First-principles data

We ran HSE06 hybrid DFT on Ir$_{5}$Rh$_{4}$Co (P4/mmm) (remark: doubtful: it includes the strain energy of another functional's geometry) and found that its enthalpy of formation is -0.02 eV atom⁻¹.
We ran DFT (PBEsol) on a neutral arsenic vacancy (next to 4 Ga) in InGa$_{3}$P$_{2}$As$_{2}$ (Pmm2) (32-atom cell, from the pure elements) and found that its formation energy E$_{f}$ is 3.16 eV.
When the (1 0 0) surface plane of Sr$_{2}$NiO$_{3}$Cl (P4/nmm) (7.6 Å film) is calculated with DFT (PBEsol), the E$_{surf}$ is 0.81 J/m2.
We ran AM05 on a neutral copper vacancy (next to 8 Al and 3 Ru) in RuCoCu$_{2}$Al$_{6}$ (P3m1) (40-atom cell) and found that its electronic DOS in a window of about ±0.4 eV centered on the Fermi energy is 0.422 states/eV per atom.
We ran r2SCAN+D3(BJ) on PtTa$_{2}$S$_{4}$Se$_{2}$ (C2/m) and found that its atomic volume is 20.2 Å³/atom.
We ran r2SCAN meta-GGA on AgPdZnSi$_{2}$ (C2) and found that its Θ$_{D}$ (elastic) is 318.6 K.
We ran PBEsol+DMFT on HfTaNbWSi$_{2}$ (Cm) and found that its largest persistent d-electron local moment in the paramagnet is 0.088 μB, its largest unscreened (instantaneous) d-shell local moment is 1.725 μB and its m*/m$_{band}$ is 1.026.
When BeHg$_{3}$S$_{4}$ (P$\bar{4}$3m) is calculated with r2SCAN meta-GGA, the lattice constant a is 5.654 Å, the density is 6.788 g/cc, the avg. NN distance r$_{NN}$ is 2.302 Å and the mean interatomic distance between mercury and its 4 nearest neighbouring atoms is 2.566 Å.
We ran r2SCAN meta-GGA on the (1 1 0) surface plane of Ca$_{2}$Ge$_{3}$O$_{8}$ (C2/m) (10.3 Å film) and found that its electron affinity (EA) is 3.13 eV.
When the (1 0 0) surface plane of Zr$_{2}$IrPtSi$_{2}$ (Pmn2$_{1}$) (7.8 Å film) is calculated with HSE06 hybrid DFT (remark: doubtful: it includes the strain energy of another functional's geometry), the E$_{surf}$ is 2.61 J/m2.
When a neutral sulfur antisite on the selenium site (site 1 of 7) in In$_{4}$Ga$_{4}$SSe$_{7}$ (P1) (32-atom cell) is calculated with GW (G0W0@r2SCAN), the calculated largest spacing between adjacent energy levels near the Fermi level is 1.592 eV and the calculated gap between the highest occupied and lowest unoccupied levels is 1.592 eV.
When the (0 1 0) surface plane of La$_{5}$CoAu$_{2}$ (Pbam) (12.4 Å film) is calculated with r2SCAN meta-GGA, the avg. NN distance r$_{NN}$ is 2.881 Å, the height difference between the highest and lowest nuclei in the film is 11.44 Å and the closest atom–atom distance is 2.685 Å.
We ran vdW-DF on the (1 0 0) surface plane of ScNi$_{2}$P$_{2}$ (I4/mmm) (7.4 Å film) and found that its calculated bandgap energy is 0.00 eV.
When a neutral antimony vacancy (site 2 of 2) in MnPd$_{12}$Sb$_{3}$ (P4/mmm) (32-atom cell) is calculated with r2SCAN meta-GGA, the electronic DOS in a window of about ±0.4 eV centered on the Fermi energy is 0.568 states/eV per atom, the spin polarisation near the Fermi level is -3.26 %, the total magnetic moment per cell is 10.3 μB and the maximum site-projected spin moment is 4.206 μB.
When the (1 1 0) surface plane of Fe$_{2}$HfF$_{8}$ (I$\bar{4}$2m) (3.5 Å film) is calculated with PBEsol+U (remark: doubtful: the run may have ended in a false, metastable or unconverged electronic or spin state), the VBM depth below vacuum is 6.54 eV.
We ran PET-OMat-S (machine-learned potential) on a neutral Sc vacancy in rock-salt ScN (Fm-3m) (32-atom cell, Sc-rich) and found that its formation energy E$_{f}$ is 8.94 eV.
We ran DFT-LDA on a lead-on-yttrium substitution in rock-salt yttrium nitride (1 in 16) (remark: doubtful: it includes the strain energy of another functional's geometry) and found that its substitutional energy is 6.01 eV.
We ran DFT-LDA on the (1 0 0) surface plane of YWN$_{3}$ (Ama2) (5.6 Å film) and found that its electron affinity (EA) is 2.79 eV.
We ran r2SCAN+SOC on a platinum-on-germanium substitution in beta-germanium nitride (P6$_{3}$/m) (1 in 12) (remark: doubtful: it includes the strain energy of another functional's geometry) and found that its substitutional energy is 5.13 eV.
We ran r2SCAN meta-GGA on a neutral Ge-on-Te antisite (site 2 of 2) in Y8GaGe3Te4 (R-3m) (32-atom cell) and found that its electronic DOS in a window of about ±0.4 eV centered on the Fermi energy is 0.480 states/eV per atom.
We ran r2SCAN meta-GGA on In4B4P2Sb5As (Fmm2) and found that its calculated bandgap energy is 0.00 eV.
We ran vdW-DF-cx on a zirconium-on-aluminum substitution in tetragonal Pt$_{3}$Al (P4/mbm) (1 in 8) and found that its electronic DOS in a window of about ±0.4 eV centered on the Fermi energy is 0.558 states/eV per atom.
We ran LDA+SOC on a neutral nitrogen vacancy in Hf$_{3}$N (P6$_{3}$22) (24-atom cell, Hf-rich) (remark: doubtful: it includes the strain energy of another functional's geometry) and found that its formation energy E$_{f}$ is 0.47 eV.
When a germanium-on-nitrogen substitution (next to 3 Ga and 1 Sc) in ScIn$_{2}$Ga$_{3}$N$_{6}$ (P3m1) (1 in 24) is calculated with r2SCAN meta-GGA, the calculated gap between the highest occupied and lowest unoccupied levels is 0.000 eV.
When a neutral ruthenium antisite on the silver site (next to 8 Ag and 4 Ru) in VRuAg$_{2}$ (P4/nmm) (32-atom cell, from the pure elements) is calculated with r2SCAN+SOC (remark: doubtful: it includes the strain energy of another functional's geometry), the formation energy E$_{f}$ is 1.22 eV.
When a neutral Pd vacancy (9-fold site) in Pd3Pb2Te2 (Pmmn) (28-atom cell, from the pure elements) is calculated with SevenNet-l3i5 (machine-learned potential), the formation energy E$_{f}$ is 0.73 eV.
We ran SevenNet-0 (machine-learned potential) on a gadolinium-on-titanium substitution in titanium nitride (1 in 16) and found that its substitutional energy is 1.87 eV.
We ran r2SCAN+SOC on a vanadium-on-niobium substitution in wolframite-type scandium niobate (P2/c) (25% V) and found that its calculated largest spacing between adjacent energy levels near the Fermi level is 2.779 eV and its calculated gap between the highest occupied and lowest unoccupied levels is 2.779 eV. When undoped ScNbO4 (monoclinic wolframite-type, P2/c) is measured, the band gap is 4.8 eV (powder, UV-vis diffuse reflectance).
When RhPt3Al4 (R3) is calculated with r2SCAN meta-GGA, the electronic DOS in a window of about ±0.4 eV centered on the Fermi energy is 0.399 states/eV per atom.
When the (010) surface of InAlN2 (Pna21) (13.3 Å film) is calculated with AM05, the VBM depth below vacuum is 5.36 eV.
We ran MEAM (force field) on Fe$_{5}$Mn$_{2}$Ni$_{5}$ (C2/m) and found that its bulk modulus B is 167 GPa.
When the (0 0 1) surface plane of In$_{4}$Bi (C2/m) (11.0 Å film) is calculated with HSE12s, the calculated bandgap energy is 0.00 eV.